r²SCAN gives tetragonal Cs$_2$LiLaBi$_2$ (P4$_2$/nmc) an average volume per atom of 43.7 A^3/atom.
r2SCAN+U predicts that V(P2)(SO4) (P4/n) has an average volume per atom of 18.3 A^3/atom.
GGA-PBE gives hexagonal HfIrSn (P-62m) an average volume per atom of 19.3 A^3/atom.
r2SCAN+D4 gives C9N3Cl3 (C2) an average volume per atom of 18.6 A^3/atom.
r²SCAN predicts that monoclinic K$_2$SeS$_2$ (P2$_1$) has an average volume per atom of 28.9 A^3/atom.
r²SCAN gives Cs2ZnCoO4 (I-4) an average volume per atom of 18.2 A^3/atom.
r²SCAN predicts that tetragonal tungsten bronze K$_3$W$_5$O$_{15}$ has an average volume per atom of 12.8 A^3/atom.
r²SCAN predicts that monoclinic LiY$_2$NiO$_6$ (P2$_1$/c) has an average volume per atom of 10.4 A^3/atom.
r²SCAN predicts that tetragonal EuRe$_4$B$_4$ (P4$_2$2$_1$2) has an average volume per atom of 12.9 A^3/atom.
r2SCAN+D4 gives triclinic P$_{14}$Se$_6$ (P1) an average volume per atom of 25.2 A^3/atom.
r2SCAN+rVV10 predicts that tetragonal RbVO$_2$ (I-42d) has an average volume per atom of 16.5 A^3/atom.
r²SCAN gives Ca3AgRuO6 (C2) an average volume per atom of 13.9 A^3/atom.
r²SCAN gives cubic CsAlS$_2$ (P-43m) an average volume per atom of 37.4 A^3/atom.
When AgCuS (Pmc21) is measured, the volume is 17.58 Å³/atom (13 K, diffraction). r²SCAN gives monoclinic AgCuS (P2$_1$/m) an average volume per atom of 16.6 A^3/atom.
r²SCAN predicts that CoNi4Sn (F-43m) has an average volume per atom of 12.3 A^3/atom.
GGA-PBE predicts that hexagonal Hg$_3$AsS$_4$Cl (P6$_3$mc) has an average volume per atom of 27.4 A^3/atom.